Compound, Symmetry, System, Functional, Result, lab value
rhombohedral ordered Ga0.5Al0.5Sb, R3m, -, DFT-LDA, elastic constant C33 112.2 GPa; elastic constant C44 29.48 GPa; isotropic Poisson ratio (VRH) 0.253; empirically estimated Vickers hardness 5.017 GPa; longitudinal sound speed in the polycrystalline material 4.470 km s⁻¹; polycrystalline transverse sound velocity 2.571 km s⁻¹, "Ga0.5Al0.5Sb (alloy, F-43m): Knoop hardness = 335 kgf/mm², or 3.29 GPa (polycrystal)"
CuAu-ordered Ga2PAs, P-4m2, -, DFT (PBEsol), elastic constant C33 121.1 GPa; elastic constant C44 60.65 GPa; isotropic Poisson ratio (VRH) 0.241; empirically estimated Vickers hardness 7.250 GPa; longitudinal sound speed in the polycrystalline material 5.432 km s⁻¹; polycrystalline transverse sound velocity 3.171 km s⁻¹, -
Ni3Hg2Ga, P4/mmm, -, DFT (PBE), elastic constant C33 144.5 GPa; elastic constant C44 57.19 GPa; isotropic Poisson ratio (VRH) 0.379, -
tetragonal YSc2AlN4, I4/mmm, -, DFT (PBEsol), elastic constant C33 438.2 GPa; elastic constant C44 146.1 GPa; isotropic Poisson ratio (VRH) 0.217; longitudinal sound speed in the polycrystalline material 9.040 km s⁻¹; polycrystalline transverse sound velocity 5.436 km s⁻¹; Debye temperature ΘD from the average sound velocity 794.8 K, -
tetragonal ordered Na0.8Li0.2Br, I4/mmm, -, DFT (PBE), elastic constant C33 39.44 GPa; elastic constant C44 10.60 GPa, -
Sn2Cd2Se3Te, P4/mmm, -, DFT-LDA, elastic constant C33 134.9 GPa; elastic constant C44 19.26 GPa; isotropic Poisson ratio (VRH) 0.292; longitudinal sound speed in the polycrystalline material 3.880 km s⁻¹; polycrystalline transverse sound velocity 2.104 km s⁻¹; Debye temperature ΘD from the average sound velocity 239.4 K, -
tetragonal ordered Ga0.5Al0.5As, P-4m2, using the GaAlP2 cell parameters, DFT (PBEsol), elastic constant C33 150.1 GPa; elastic constant C44 55.45 GPa, -
hexagonal MoSn2, P6222, -, DFT-LDA, elastic constant C33 290.7 GPa; elastic constant C44 77.96 GPa; isotropic Poisson ratio (VRH) 0.260; longitudinal sound speed in the polycrystalline material 5.111 km s⁻¹; polycrystalline transverse sound velocity 2.909 km s⁻¹; Debye temperature ΘD from the average sound velocity 362.6 K, -
tetragonal YGa2AlN4, P-42m, -, DFT (PBEsol), elastic constant C33 208.9 GPa; elastic constant C44 74.76 GPa; hole effective mass mh* harmonically averaged over directions 1.187 m_0, -
trigonal NbSSe, P-3m1, using the MoSSe cell parameters, PBE+D3(BJ), elastic constant C33 47.33 GPa; elastic constant C44 8.29 GPa; isotropic Poisson ratio (VRH) 0.287, -
tetragonal PbTiO2S, P4/mmm, -, vdW-DF-cx, elastic constant C33 198.2 GPa; elastic constant C44 38.27 GPa; isotropic Poisson ratio (VRH) 0.275; longitudinal sound speed in the polycrystalline material 5.671 km s⁻¹; polycrystalline transverse sound velocity 3.161 km s⁻¹; Debye temperature ΘD from the average sound velocity 422.7 K, -
trigonal InGaAlP3, P3m1, using the InGaAlAs3 cell parameters, r2SCAN meta-GGA, elastic constant C33 119.2 GPa; elastic constant C44 37.22 GPa; isotropic Poisson ratio (VRH) 0.172; longitudinal sound speed in the polycrystalline material 5.527 km s⁻¹; polycrystalline transverse sound velocity 3.480 km s⁻¹; Debye temperature ΘD from the average sound velocity 391.7 K, -
hexagonal SiPb, P63/mmc, -, r2SCAN meta-GGA, elastic constant C33 93.57 GPa; elastic constant C44 27.97 GPa; isotropic Poisson ratio (VRH) 0.337; longitudinal sound speed in the polycrystalline material 3.217 km s⁻¹; polycrystalline transverse sound velocity 1.595 km s⁻¹; Debye temperature ΘD from the average sound velocity 182.1 K, -
trigonal CdHgZnSe3, P3m1, -, r2SCAN meta-GGA, elastic constant C33 96.95 GPa; elastic constant C44 15.08 GPa; isotropic Poisson ratio (VRH) 0.354; longitudinal sound speed in the polycrystalline material 3.493 km s⁻¹; polycrystalline transverse sound velocity 1.660 km s⁻¹; Debye temperature ΘD from the average sound velocity 185.4 K, -
tetragonal SnCuO2, P4mm, -, PBE+D3(BJ), elastic constant C33 14.76 GPa; elastic constant C44 3.98 GPa; isotropic Poisson ratio (VRH) 0.318, -
chalcopyrite ZnSiAs2, I-42d, -, DFT (PBEsol), elastic constant C33 113.2 GPa; elastic constant C44 57.92 GPa; isotropic Poisson ratio (VRH) 0.254; longitudinal sound speed in the polycrystalline material 5.333 km s⁻¹; polycrystalline transverse sound velocity 3.062 km s⁻¹; Debye temperature ΘD from the average sound velocity 364.8 K, "Debye temperature = 346.6 K (chalcopyrite, calorimetric, extrapolated to 0 K, heat capacity)"
ReSSe, P-6m2, -, PBE+D3(BJ), elastic constant C33 73.06 GPa; elastic constant C44 25.44 GPa, -
β-Sn3N4, -, -, r2SCAN meta-GGA, elastic constant C33 274.3 GPa; elastic constant C44 35.83 GPa, -
trigonal SnSSe, P3m1, -, PBE+D3(BJ), elastic constant C33 30.64 GPa; elastic constant C44 11.31 GPa, -
tetragonal In2AlSb3, I-4m2, -, r2SCAN meta-GGA, elastic constant C33 71.92 GPa; elastic constant C44 32.15 GPa; isotropic Poisson ratio (VRH) 0.281; empirically estimated Vickers hardness 3.821 GPa; longitudinal sound speed in the polycrystalline material 4.002 km s⁻¹; polycrystalline transverse sound velocity 2.209 km s⁻¹, -
TaW2MoS8, P-6m2, -, GFN1-xTB (tight binding), elastic constant C33 88.81 GPa; elastic constant C44 7.89 GPa; isotropic Poisson ratio (VRH) 0.294, -
Ru5Pt, P-6m2, -, DFT (PBE), elastic constant C33 549.6 GPa; elastic constant C44 125.2 GPa, -
β-Ge3N4, P63/m, -, r2SCAN meta-GGA, elastic constant C33 436.0 GPa; elastic constant C44 72.53 GPa; isotropic Poisson ratio (VRH) 0.307; empirically estimated Vickers hardness 13.30 GPa; longitudinal sound speed in the polycrystalline material 7.748 km s⁻¹; polycrystalline transverse sound velocity 4.088 km s⁻¹, Ge3N4 (Fd-3m): Vickers hardness = 28 GPa (load 1 N)
tetragonal Ni3Cu3Al2, P-4m2, -, DFT (PBEsol), elastic constant C33 225.3 GPa; elastic constant C44 121.7 GPa; isotropic Poisson ratio (VRH) 0.306; longitudinal sound speed in the polycrystalline material 6.088 km s⁻¹; polycrystalline transverse sound velocity 3.220 km s⁻¹; Debye temperature ΘD from the average sound velocity 476.5 K, -
trigonal ZrSSe, P3m1, -, PBE+D3(BJ), elastic constant C33 42.49 GPa; elastic constant C44 7.72 GPa, -
trigonal Cd2MgS2Se, P3m1, -, DFT (PBE), elastic constant C33 85.05 GPa; elastic constant C44 14.54 GPa; isotropic Poisson ratio (VRH) 0.349; longitudinal sound speed in the polycrystalline material 4.212 km s⁻¹; polycrystalline transverse sound velocity 2.030 km s⁻¹; Debye temperature ΘD from the average sound velocity 228.7 K, -
SiO2, I41/amd, -, DFT (PBE), elastic constant C33 344.5 GPa; elastic constant C44 164.1 GPa, -
trigonal LaLuO3, P3m1, using the LaScO3 cell parameters, DFT (PBEsol), elastic constant C33 190.1 GPa; elastic constant C44 86.89 GPa; isotropic Poisson ratio (VRH) 0.371; longitudinal sound speed in the polycrystalline material 5.164 km s⁻¹; polycrystalline transverse sound velocity 2.338 km s⁻¹; Debye temperature ΘD from the average sound velocity 329.1 K, -
Ga2AlSb3, P3m1, -, r2SCAN meta-GGA, elastic constant C33 110.3 GPa; elastic constant C44 29.57 GPa; isotropic Poisson ratio (VRH) 0.240; empirically estimated Vickers hardness 5.046 GPa; longitudinal sound speed in the polycrystalline material 4.399 km s⁻¹; polycrystalline transverse sound velocity 2.572 km s⁻¹, -
wurtzite CdS, -, -, DFT (PBE), elastic constant C33 86.68 GPa; elastic constant C44 14.84 GPa; isotropic Poisson ratio (VRH) 0.356; longitudinal sound speed in the polycrystalline material 4.089 km s⁻¹; polycrystalline transverse sound velocity 1.933 km s⁻¹; Debye temperature ΘD from the average sound velocity 218.3 K, "C33 = 94.8 GPa (greenockite, single crystal, 298 K, constant electric field), C44 = 14.3 GPa (hexagonal, single crystal), Poisson's ratio = 0.38, longitudinal speed of sound = 4.5 km/s (single crystal, 300 K, piezoelectrically active mode), transverse speed of sound = 1800 m/s (hexagonal, class 6mm, piezoelectrically stiffened shear mode v4D), Debye temperature = 220 K (wurtzite)"
Mg2CdZnS4, R-3m, -, DFT (PBEsol), elastic constant C33 149.1 GPa; elastic constant C44 41.42 GPa; isotropic Poisson ratio (VRH) 0.282; longitudinal sound speed in the polycrystalline material 5.825 km s⁻¹; polycrystalline transverse sound velocity 3.211 km s⁻¹; Debye temperature ΘD from the average sound velocity 409.3 K, -
rhombohedral Li2CdMn3O8, R-3m, -, DFT (PBE), elastic constant C33 123.5 GPa; elastic constant C44 26.47 GPa; max. atomic spin moment ms 2.473 μB, -